Computed values

| crystal | symmetry | case | measured | functional | remark | result |
|---|---|---|---|---|---|---|
| alpha-elemental boron | R-3m | - | - | CHGNet 0.3.0 (machine-learned potential) | without LO-TO splitting | highest phonon wavenumber at q = 0 (without LO–TO splitting) 1041 cm⁻¹ |
| Mg2CdZnS4 | Pm | - | - | HSE06@PBE | - | calculated band gap Eg 3.2 eV |
| In2GaSbAs2 | P3m1 | - | - | MACE-MPA-0 (machine-learned potential) | - | heat of formation -0.2 eV/atom |
| SnSi4 | Cm | ε_biax = +1% in the (010) plane, all other strains zero | - | DFT-PBE | - | strain energy Es 2.628 meV per atom; average in-plane stress (σxx + σyy)/2 (tensile > 0) 1.781 GPa |
| rhombohedral elemental antimony | - | (11-20)-plane biaxial strain: +1.5% | unstrained Sb (R-3m): volume 29.99 Å³/atom (78 K, diffraction) | PET-MAD-S 1.6 (machine-learned potential) | - | volume per atom 32 A^3/atom |
| strontium zirconium trioxide (SrZrO3) | Imma | - | SrZrO3 (Pnma): formation enthalpy -1767.3 kJ/mol, or -3.6634 eV/atom (298 K) | LAK | doubtful: it includes the strain energy of another functional's geometry | heat of formation -3.6 eV/atom |
| TaMo2N3 | P-3m1 | at 9 GPa | - | DFT-r2SCAN | - | lattice parameter a 3.097 angstrom; c 7.306 angstrom; ρ 11.35 g cm⁻³; average distance from each atom to its closest neighbor 2.153 angstrom; d_min(N–first shell) 2.136 angstrom; maximum first-shell bond length around nitrogen 2.199 angstrom |
| CsCu4Se3 | P4/mmm | - | a = 4.09, c = 10.07 Å | DFT-r2SCAN | - | ρ 6.128 g cm⁻³; average distance from each atom to its closest neighbor 2.589 angstrom; lattice parameter a 4.076 angstrom; c 10.18 angstrom; average distance from the Cs site to its 8 nearest neighbors 3.669 angstrom |
| TiSSe | P-3m1 | fixed MoSSe cell | - | DFT-PBE | - | density of states at the Fermi energy 0.399 states/eV per atom |
| Al3As2Sb | Cm | (001)-plane biaxial strain: +2% | - | DFT-PBEsol | - | volume per atom 25 A^3/atom |
| CuNbO3 | R-3c | - | - | DFT-PBEsol | - | B0 229 GPa |
| RuFe2Pd | P4/mmm | [100] axis strained uniaxially by -1.6% | - | DFT-PBEsol | doubtful | volume per atom 13 A^3/atom |